Simulation summary

[a study of an altermagnet's splitting in HSE06 (with r²SCAN+U+rVV10's k-mesh correction)] iron chloride (FeCl3) (R-3c) (remark: from a coarse k-mesh): mean AM spin splitting at the HSE06 level = 0.032 eV
[r²SCAN] W3O8Cl2 (P6mm): density = 4.16 g/cm3, formation energy ΔEcp relative to the most competing phases = 28 meV/atom, cohesive energy (E_coh) = 5.87 eV atom⁻¹
[r²SCAN+rVV10] potassium silver gold chloride (K2AgAuCl6) (P21/c): density = 3.75 g/cm3, formation energy ΔEcp relative to the most competing phases = 3 meV/atom, cohesive energy (E_coh) = 2.96 eV atom⁻¹
[r²SCAN] YPtSn (Imm2): V/N = 22.1 A^3/atom
[r²SCAN] CeNp3O8 (Cmmm): density = 10.16 g/cm3, formation energy ΔEcp relative to the most competing phases = -3 meV/atom, cohesive energy (E_coh) = 7.02 eV atom⁻¹
[GGA-PBE] Rb3OI (P63/mmc): net magnetization = 0.00 μ_B/atom
[r²SCAN] LuHfBO5 (C2/c): calculated band-gap energy = 4.77 eV
[DD-r²SCANH with spin-orbit coupling] CsRbPoF6 (F-43m): calculated band-gap energy = 7.53 eV
[r²SCAN] serrabrancaite (MnPO4·H2O): compression modulus = 72 GPa
[the Hubbard-I limit (on PBEsol, with multiplets scaled to measurement)] samarium palladium arsenide (SmPd2As2) (I4/mmm): 4f electron-addition energy relative to the Fermi level = 0.59 eV, Hubbard-I lanthanide valency = 3
[r²SCAN] Rb2BaC4 (P-3m1): V/N = 26.8 A^3/atom
[r²SCAN] Ti3TcN (Pm-3m): E_form = -0.88 eV atom⁻¹
[r²SCAN] intermetallic Pr3Ni3Bi4 (I-43d): density = 9.87 g/cm3, formation energy ΔEcp relative to the most competing phases = 80 meV/atom, D(EF) = 0.74 per eV per atom
[r²SCAN+rVV10] SiAs2S4 (P-421m): V/N = 25.5 A^3/atom
[r²SCAN] thallium copper iron oxide (Tl4Cu2Fe4O9) (Cm): E_form = -1.17 eV atom⁻¹
[HSE] rubidium iron chloride (RbFeCl3) (I4/mcm): calculated minimum direct energy gap = 3.74 eV